DFT results

1. Rh16W7O44(ClO4) (space group No. 69): DFT (r2SCAN) volume 10.8 Å³ per atom
2. Mg31PdGe16 (magnesium palladium germanide) (space group No. 217): B3LYP volume 21.9 Å³ per atom
3. intermetallic Co7Ni2 (space group No. 162): DFT (PBEsol) volume 10.4 Å³ per atom
4. Hg(NO3)I (space group No. 62): r²SCAN+D4 volume 20.5 Å³ per atom
5. Rb2Pb2Te3 (rubidium lead telluride) (space group No. 62): r²SCAN+rVV10 volume 40.1 Å³ per atom
6. Ra4SrZr5O15 (radium strontium zirconium oxide) (space group No. 166): DFT (r2SCAN) volume 15.1 Å³ per atom
7. Fe2GeO4 (space group Pnma): r²SCAN+U volume 11.6 Å³ per atom; vs experiment: Fe2GeO4 (Fd-3m): volume 10.63 Å³/atom (diffraction)
8. ordered SiTe0.875S0.125 (space group No. 2): r²SCAN+D4 volume 26.1 Å³ per atom
9. Rb2Pt(CN)4 (space group No. 74): DFT (r2SCAN) volume 21.1 Å³ per atom; vs experiment: volume 21.08 Å³/atom (diffraction)
10. Mg4In5Ga (space group P-1): DFT (r2SCAN) volume 22.6 Å³ per atom
11. Zn3BeSe4 (zinc beryllium selenide) (space group No. 215): r²SCAN+rVV10 volume 21.0 Å³ per atom
12. CaMg4Zn (space group Pmma): DFT (r2SCAN) volume 24.0 Å³ per atom
13. Ta5Rh (space group C2/m): DFT (r2SCAN) volume 17.2 Å³ per atom
14. YPt17O36 (yttrium platinum oxide) (space group No. 164): optB86b-vdW volume 11.9 Å³ per atom
15. MgFe2O4 (magnesium iron oxide) (space group No. 227): DFT (r2SCAN) volume 10.8 Å³ per atom; vs experiment: volume 10.43 Å³/atom (diffraction)
16. Ta2NbTe6 (tantalum niobium telluride) (space group No. 8): r²SCAN+D4 volume 27.0 Å³ per atom
17. TcMn4Ge3 (technetium manganese germanide) (space group No. 162): DFT (r2SCAN) volume 14.6 Å³ per atom
18. Y6Bi17TcO36 (yttrium bismuth technetium oxide) (space group No. 1): HSEsol volume 16.8 Å³ per atom
19. InAsO3 (space group No. 62): DFT (r2SCAN) volume 12.5 Å³ per atom
20. Zn12ZrSi5O24 (space group P1): r²SCANh volume 12.7 Å³ per atom
21. Nb3SI3Br4 (space group No. 156): rev-vdW-DF2 volume 27.7 Å³ per atom
22. intermetallic La7Pd3 (space group No. 186): DFT (r2SCAN) volume 30.8 Å³ per atom
23. KFeO2 (potassium iron oxide) (space group No. 71): r²SCAN+U volume 16.6 Å³ per atom; vs experiment: KFeO2 (Pbca): volume 15.55 Å³/atom (diffraction)
24. NaAsF6 (space group R-3): r²SCAN+rVV10 volume 12.7 Å³ per atom
25. V12CuGe3 (vanadium copper germanide) (space group No. 47): DFT (PBEsol) volume 12.9 Å³ per atom
26. ordered Mg0.875Cd0.0625Zn0.0625O (space group No. 123): DFT (r2SCAN) volume 9.6 Å³ per atom
27. Sr2Ca2Bi2O (space group I4/mmm): r²SCAN+rVV10 volume 28.3 Å³ per atom
28. Sc3CdO (scandium cadmium oxide) (space group No. 221): r²SCAN+rVV10 volume 17.2 Å³ per atom
29. CaPbO3 (calcium lead oxide) (space group No. 62): r²SCAN+rVV10 volume 13.5 Å³ per atom
30. intermetallic Cu5Au5Al2 (space group No. 12): DFT (r2SCAN) volume 14.5 Å³ per atom
31. KBaVO4 (potassium barium vanadium oxide) (space group No. 62): DFT (r2SCAN) volume 17.0 Å³ per atom; vs experiment: volume 16.99 Å³/atom (diffraction)
32. KAg3TiSe4 (potassium silver titanium selenide) (space group No. 215): r²SCAN+rVV10 volume 28.4 Å³ per atom